Calculated properties

Sn2SiGeO8 (Pm) was studied in DFT (PBEsol), where its mean distance from Si to its 6 nearest neighbours equals 1.847 Å and its mean distance from Ge to its 6 nearest neighbours equals 1.922 Å. Within r2SCAN meta-GGA, a neutral Si vacancy (next to 4 Si and 4 Zr) in ZrSi2 (Cmcm) (54-atom cell) is found to have a density of states within about 0.4 eV of the Fermi level of 0.209 states/eV per atom. Within DFT (PBEsol), the Ce2NAs (11-20) surface (R-3m) (7.5-Å-thick slab) is found to have a mean distance to the nearest neighbour of 2.448 Å, a distance between the film's outermost nuclei of 6.218 Å and a shortest distance between two atoms of 2.278 Å. Within PBE+D3(BJ), silicon incorporated on the phosphorus sublattice (Si_P) in Pd3P2S8 (P-3m1) (1 out of 4) (remark: doubtful: the moment doesn't fit the electron count, so bands are partly filled on this k-mesh) is found to have a net spin moment of the cell of 0.556 μB and a largest spin moment on one atom of 0.091 μB. Within DFT (PBE), the fluorite-type NiSi2 (111) surface (15.7-Å-thick slab) is found to have a mean distance to the nearest neighbour of 2.340 Å, a distance between the film's outermost nuclei of 13.93 Å and a shortest distance between two atoms of 2.320 Å. As measured, Ga0.5Al1.5O3 (alloy, R-3c) has a band gap of 7.88 eV (film, XPS energy-loss onset). ordered Ga0.5Al1.5O3 (R3) was studied in HSE06@PBE, where its calculated band gap equals 6.7 eV. the InAuNiSn (11-20) surface (P3m1) (6.3-Å-thick slab) was studied in DFT (PBE), where its density of states within about 0.2 eV of the Fermi level equals 0.561 states/eV per atom. A neutral Si vacancy in diamond cubic Si (Fd-3m) (32-atom cell) was studied in HSE06 hybrid DFT, where its calculated gap between filled and empty levels equals 0.000 eV. Gallium incorporated on the silicon sublattice (Ga_Si) (site 2 of 5) in SnSi5C6 (P3m1) (1 out of 20) was studied in DFT (PBEsol), where its calculated widest gap near the Fermi level equals 1.020 eV and its calculated gap between filled and empty levels equals 0.000 eV. As measured, ZnO (zincite, P63mc) has a formation enthalpy of -348.28 kJ/mol (298 K). rock-salt ZnO (Fm-3m) was studied in DFT (PBEsol), where its formation energy equals -1.4 eV/atom. Within DFT (PBE), ScIn3O6 (R3) is found to have an elastic constant C44 of 61.07 GPa, a Poisson's ratio (Hill average) of 0.322, a longitudinal speed of sound in a polycrystal of 6.225 km/s, a transverse speed of sound in a polycrystal of 3.191 km/s and an elastic Debye temperature of 453.1 K. Within DFT (PBEsol), ordered Sn0.5Si0.5O2 (C222_1) is found to have a lattice constant a of 7.184 Å, a lattice constant b of 7.211 Å, a lattice constant c of 7.471 Å, a density of 3.618 g/cm³ and a mean distance to the nearest neighbour of 1.684 Å. In the lab, bulk Al2O3 (phase not stated) shows a band gap of 8.8 eV (approximate). the Al2O3 (11-20) surface (R3m) (7.6-Å-thick slab) was studied in HSE06@PBE, where its calculated band gap equals 5.0 eV. Within DFT (PBEsol), arsenic incorporated on the silicon sublattice (As_Si) (next to 2 Nb, 4 Si and 2 Ti) in Ti3NbSi8 (Amm2) (with 12.5% arsenic) is found to have a lattice constant a of 7.198 Å, a lattice constant b of 3.551 Å, a lattice constant c of 13.57 Å, a mean distance from the doped site to its 8 nearest neighbours of 2.630 Å and a change in volume per atom of 2.570 %. Experimentally, CoSi2 (Fm-3m) has a work function of 4.77 eV (photoemission in ultrahigh vacuum). Within vdW-DF, the (111) surface of fluorite-type CoSi2 (Fm-3m) (12.4 Å film) is found to have a work function of 5.0 eV. Within SCAN, oP10-FeB4 (remark: doubtful: it includes the strain energy of another functional's geometry) is found to have a formation energy of -0.1 eV/atom. the PbSnS2 (010) surface (Amm2) (10.2-Å-thick slab) was studied in r2SCAN meta-GGA (remark: doubtful), where its calculated smallest direct gap equals 1.410 eV. W2Mo2SeSTe6 (Pm) was studied in rev-vdW-DF2, where its density equals 8.265 g/cm³, its mean distance to the nearest neighbour equals 2.607 Å, its lattice constant a equals 5.977 Å, its lattice constant b equals 3.457 Å, its lattice constant c equals 13.97 Å and its β of the conventional cell equals 91.29 °. Al2InGaTe4 (I222) was studied in PET-MAD-S 1.6 (machine-learned potential), where its volume equals 30 Å³/atom. Mg2Zn2SeTe3 (Pmm2) was studied in DFT (PBE), where its formation energy equals -0.7 eV/atom. Within DFT-LDA, indium incorporated on the silicon sublattice (In_Si) (site 2 of 3) in GeSi5C5Sn (R3) (1 out of 10) is found to have a calculated widest gap near the Fermi level of 1.005 eV and a calculated gap between filled and empty levels of 0.000 eV. B substituting for N in TaNbN2 (P-6) (1 in 18) was studied in r2SCAN meta-GGA, where its density of states within about 0.4 eV of the Fermi level equals 0.118 states/eV per atom. The (11-20) surface of FeCoNi (P3m1) (4.9 Å film) was studied in DFT (PBEsol), where its net magnetic moment equals 1.7 μB/atom. Within DFT (PBEsol), Nb (I4/mmm) (with +1.5% equibiaxial strain applied parallel to (001)) is found to have a lattice constant a of 3.319 Å and a lattice constant c of 3.219 Å.